DFT results

DFT (PBEsol) run on 2H-CuGaO2 (P63/mmc), (11-20) surface, 5.9 Å film finished: calculated band gap E_g = 0.81 eV; vs lab value: bulk CuGaO2 (phase not stated): optical gap 3.6 eV (direct absorption edge, at F and L points)
DFT (PBEsol) run on (1 0 0)-oriented ScIrSi3 surface (No. 107), 6.1 Å film finished: calculated band gap E_g = 0.00 eV
DFT (r2SCAN) run on CaCrO4 (No. 141) finished: calculated band gap E_g = 2.39 eV
hybrid DFT (HSE06) run on Pa2SO3 (No. 224) finished: calculated band gap E_g = 0.00 eV
PBE0@PBE run on Bi2Te3 (No. 166), free-standing 2D crystal, 2 layers finished: calculated band gap E_g = 1.32 eV; vs lab value: Bi2Te3 (rhombohedral tetradymite, R-3m): band gap 0.14 eV (film, 10 layers, 300 K, ARPES)
DFT-LDA run on SrInAl2Sb (P3m1), (11-20) surface, 4.5 Å film finished: calculated band gap E_g = 0.53 eV
r2SCAN+D3(BJ) run on CdGeI6 (No. 149), free-standing 2D crystal, 3 layers finished: calculated band gap E_g = 0.20 eV
PBE+D3(BJ) run on (0 1 0)-oriented AgAu2 surface (No. 71), 4.1 Å film finished: calculated band gap E_g = 0.00 eV
DFT (PBEsol) run on tetradymite-type Bi2Se2Te, free-standing 2D crystal, 3 layers finished: calculated band gap E_g = 0.61 eV; vs lab value: bulk Bi2Se2Te (alloy, R-3m): band gap 0.25 eV (ARPES at 10-80 K)
hybrid DFT (HSE06) run on MoSeTe (Pm) finished: calculated band gap E_g = 1.20 eV
PW91 run on zinc-blende CdS (F-43m), (110) surface, 16.8 Å film finished: calculated band gap E_g = 1.36 eV; vs lab value: bulk CdS (sphalerite, F-43m): band gap 2.42 eV (298 K)
PBE0@PBE run on Sb2S3 (Pnma) finished: calculated band gap E_g = 2.34 eV; vs lab value: band gap 1.7 eV (orthorhombic stibnite, single crystal, optical absorption)
DFT (PBEsol) run on MoSi2-type Au2Al finished: calculated band gap E_g = 0.00 eV; vs lab value: Au2Al (phase not stated): band gap 0 eV (metallic, no gap)
vdW-DF-cx run on Sc2BiSbSe4Te2 (No. 8), free-standing 2D crystal, 2 layers finished: calculated band gap E_g = 0.00 eV
HSE06@PBE run on Ca2NCl (R-3m), (11-20) surface, 9.0 Å film finished: calculated band gap E_g = 2.00 eV
hybrid DFT (HSE06) run on TiO2, (001) film, about 9 Å thick, with S for the outermost O finished: calculated band gap E_g = 3.17 eV
HSEsol run on Sb2Se3 (No. 62), free-standing 2D crystal, 1 layer finished: calculated band gap E_g = 1.34 eV; vs lab value: bulk Sb2Se3 (Pnma): band gap 1.2 eV (300 K)
HSE06@PBE run on ordered Ga0.5Al0.5N (No. 156) finished: calculated band gap E_g = 4.40 eV
DFT (PBEsol) run on Sr2MoRuO6 (I4/m), (100) surface, 11.2 Å film finished: calculated band gap E_g = 0.15 eV
PBE0@PBE run on HfSSe (No. 156) finished: calculated band gap E_g = 2.00 eV
PW91 run on (0 0 1)-oriented B1 PbS surface, 14.7 Å film finished: calculated band gap E_g = 0.75 eV; vs lab value: bulk PbS (NaCl type, Fm-3m): band gap 0.42 eV (300 K, direct)
SCAN run on In4AsN3 (No. 215) finished: calculated band gap E_g = 0.00 eV
vdW-DF-C09 run on (0 0 1)-oriented AgCu surface (No. 12), 8.6 Å film finished: calculated band gap E_g = 0.00 eV
HSEsol run on ordered GaTe0.5Se0.5 (No. 156), free-standing 2D crystal, 3 layers finished: calculated band gap E_g = 1.22 eV; vs lab value: GaTe0.5Se0.5 (alloy, monoclinic, C2/m): band gap 1.8 eV (nanostructure, photoluminescence)
PW91 run on CsKZnS2O6 (No. 160) finished: calculated band gap E_g = 3.68 eV
hybrid DFT (HSE06) run on (0 0 1)-oriented β-CsCl surface, 7.1 Å film finished: calculated band gap E_g = 5.72 eV; vs lab value: bulk CsCl (CsCl type, Pm-3m): band gap 8.3 eV (mostly low-temperature values)
DFT-LDA run on AgCuZn2 (No. 123) finished: calculated band gap E_g = 0.00 eV
DFT (r2SCAN) run on ordered Mg1.5Zn1.5Al2N4 (No. 5) finished: calculated band gap E_g = 2.42 eV
DFT (PBEsol) run on Li2BaMgP2O8 (No. 147) finished: calculated band gap E_g = 5.85 eV
HSE06@PBE run on ordered GeS0.4Te0.6 (No. 8) finished: calculated band gap E_g = 0.72 eV
DFT (PBE) run on (1 0 0)-oriented MgTiO3 surface (No. 12), 19.0 Å film finished: calculated band gap E_g = 3.35 eV; vs lab value: bulk MgTiO3 (geikielite, R-3): band gap 3.7 eV
HSE06@PBE run on In2SeS (P-3m1), sheet, 3 layers finished: calculated band gap E_g = 1.61 eV